First-principles data

tetragonal Au₂In₂SnSb in P4̄m2 by DFT-PBEsol => V/N 24.4 Å3/atom
tetragonal HgSnAs₂ in I4̄2d by PET-OMat-S (machine-learned potential) => V/N 29.9 Å3/atom
hexagonal Ti₂Sn in P6₃/mmc by WC => V/N 17.9 Å3/atom [experiment: volume 17.81 Å³/atom (diffraction)]
ZrTiNi2Ge4 in P4mm by DFT-HSE06 => V/N 15.2 Å3/atom
monoclinic Sr₂Li₂HfSe₅ in C2/m, -1% biaxial strain in the (001) plane by PET-OMAD-S (machine-learned potential) => V/N 23.4 Å3/atom
rhombohedral Be₃ZnS₂Se₂ in R3m by DFT-PBEsol => V/N 16.8 Å3/atom
hexagonal ZrAg₃ in P6₃/mmc by DFT-HSE06 => V/N 18.9 Å3/atom
rhombohedral TiTa₄ in R3̄m by mBEEF => V/N 17.1 Å3/atom
monoclinic Be₂ZnSe₃ in Cc by MACE-MPA-0 (machine-learned potential) => V/N 19.5 Å3/atom
orthorhombic B₂NP in Pmn2₁, at 9 GPa by PET-OMat-S (machine-learned potential) => V/N 8.3 Å3/atom
rhombohedral ordered Cs₀.₅K₀.₅Br in R3̄m, at 3 GPa by DFT (LDA) => V/N 33.7 Å3/atom
cubic HfFeIrAl in F4̄3m by DFT-HSE06 => V/N 14.5 Å3/atom
hexagonal Sc₂CS in P6₃/mmc by PET-MAD-S 1.6 (machine-learned potential) => V/N 15.4 Å3/atom
orthorhombic dihafnium nitride in Pnnm by OFR2 => V/N 15.0 Å3/atom
tetragonal ordered Sr₀.₇₅Ca₀.₂₅Br₂ in I4/mmm by r2SCAN+rVV10 => V/N 32.2 Å3/atom
MoAl7 in P2/m by BEEF-vdW => V/N 15.9 Å3/atom
monoclinic Cu₅Au in C2/m by DFT-PBEsol => V/N 12.4 Å3/atom
Co3CuAl2 in P4mm by DFT-r2SCAN => V/N 11.6 Å3/atom
hexagonal Ti₄Al₃ in P6/mmm by rMS-RPBEl => V/N 16.5 Å3/atom
alpha-Bi₂SeO₅, +4.5% biaxial strain in the (001) plane by r2SCAN+D3(BJ) => V/N 16.9 Å3/atom [experiment: unstrained Bi2SeO5 (Aem2): volume 15.91 Å³/atom (293 K, diffraction)]
rhombohedral ordered Mg₀.₂Cd₀.₈S₀.₆Te₀.₄ in R3m by HSEsol => V/N 27.9 Å3/atom
Lu2C3N6 in R-3c by r2SCAN+SOC => V/N 15.2 Å3/atom [experiment: volume 15.13 Å³/atom (293 K, diffraction)]
TiRuAl2 in F-43m, at 8 GPa by PET-OMat-S (machine-learned potential) => V/N 13.9 Å3/atom
orthorhombic La₃Y₃Zn₃Mg₂Al in Imm2 by DFT-HSE06 => V/N 26.7 Å3/atom
Ba2ZrSnO6 in Fm-3m by r2SCAN+rVV10 => V/N 14.3 Å3/atom
monoclinic Ge₅C in P2₁ by PET-OMat-S (machine-learned potential) => V/N 18.1 Å3/atom
θ-manganese mononitride in I4/mmm, +1.5% uniaxial strain along [110] by DFT-HSE06 => V/N 9.5 Å3/atom
orthorhombic scandium sesquiselenide in Pnma, +1.5% biaxial strain in the (001) plane by DFT-HSE06 => V/N 21.4 Å3/atom
monoclinic ordered CsSnBr₀.₂₅Cl₂.₇₅ in Pm by PET-OMAD-S+D3(BJ) (machine-learned potential) => V/N 29.3 Å3/atom
rhombohedral Mg₂NiAu₃ in R3̄m by DFT (LDA) => V/N 16.8 Å3/atom
RbLaSnBr6 in P312, +2% biaxial strain in the (11-20) plane by PET-OMat-S (machine-learned potential) => V/N 44.8 Å3/atom
tetragonal SrMgRh₂N₂ in P4/mmm by DFT-r2SCAN => V/N 16.1 Å3/atom